{"compound": "orthorhombic ordered Mg0.75Hg0.25O", "space_group": "#25", "method": "TASK", "calculated band-gap energy [eV]": 0.62}
{"compound": "tetragonal FeCo2AlC", "space_group": "#123", "system": "(100) in-plane biaxial strain of -1%", "method": "LDA", "electronic DOS in a window of about ±0.2 eV centered on the Fermi energy [states/eV per atom]": 0.970, "spin polarisation near the Fermi level [%]": -10.25, "largest local magnetic moment (spin contribution) [μB]": 0.123}
{"compound": "tetragonal Bi2O2Se", "space_group": "#139", "system": "+2.4% shear deformation between [100] and [001]", "method": "PBEsol", "calculated Eg (direct) [eV]": 1.424}
{"compound": "tetragonal VRu2Si", "space_group": "#123", "method": "r2SCAN", "electronic DOS in a window of about ±0.2 eV centered on the Fermi energy [states/eV per atom]": 0.673, "mean Fermi velocity ⟨vF⟩ [10⁵ m/s]": 3.766, "arithmetic mean of the Voigt and Reuss shear moduli [GPa]": 129.9, "E_VRH [GPa]": 337.5, "c11 [GPa]": 447.0, "c12 [GPa]": 184.9}
{"compound": "cubic BAs", "system": "(110) in-plane biaxial strain of -1%", "measured": "unstrained BAs (cubic (zinc blende), F-43m): band gap 1.82 eV (single crystal, 300 K, UV-visible absorption)", "method": "HSE06", "calculated band-gap energy [eV]": 1.73}
{"compound": "hexagonal CaCdOS", "space_group": "#186", "method": "PBEsol", "total (electronic + ionic) dielectric constant": 11.5}
{"compound": "rhombohedral CuScAl4O8", "space_group": "#160", "method": "PBEsol", "electron effective mass m* [m_e]": 0.46}
{"compound": "cubic K2RuBr6", "space_group": "#225", "method": "PBEsol", "atomic volume [Å³/atom]": 29.2}
{"compound": "orthorhombic ordered BeCd0.5Zn0.5TeSe", "space_group": "#25", "method": "r2SCAN", "ρ_calc [g cm⁻³]": 5.260, "avg. NN distance rNN [Å]": 2.416, "lattice constant a [Å]": 4.069, "lattice constant b [Å]": 8.070, "lattice parameter c [Å]": 5.855, "mean distance d_avg of the 4 nearest atoms from the Be site [Å]": 2.393}
{"compound": "trigonal Na2SnSTe2", "space_group": "#156", "method": "PBEsol", "remark": "doubtful", "electronic DOS in a window of about ±0.2 eV centered on the Fermi energy [states/eV per atom]": 0.521}
{"compound": "LiYTe2", "space_group": "R3m", "method": "rVV10", "formation enthalpy [eV per atom]": -1.02}
{"compound": "tetragonal ScCoAl5", "space_group": "#123", "method": "PBEsol", "atomic volume [Å³/atom]": 15.8}
{"compound": "cubic Ag2In", "space_group": "#227", "method": "HISS", "electronic DOS in a window of about ±0.2 eV centered on the Fermi energy [states/eV per atom]": 0.254}
{"compound": "rhombohedral ordered In0.125Al0.875As0.625P0.375", "space_group": "#160", "method": "r2SCAN", "formation enthalpy [eV per atom]": -0.62}
{"compound": "A15 Ta3Au", "space_group": "Pm-3n", "system": "+1% uniaxial strain along [001]", "method": "r2SCAN", "remark": "without LO-TO splitting", "highest Γ-point phonon frequency [cm-1]": 224}
{"compound": "rhombohedral ordered Ca2NCl0.5I0.5", "space_group": "#166", "system": "(11-20) in-plane biaxial strain of +1.2%", "method": "HSE06", "atomic volume [Å³/atom]": 21.3}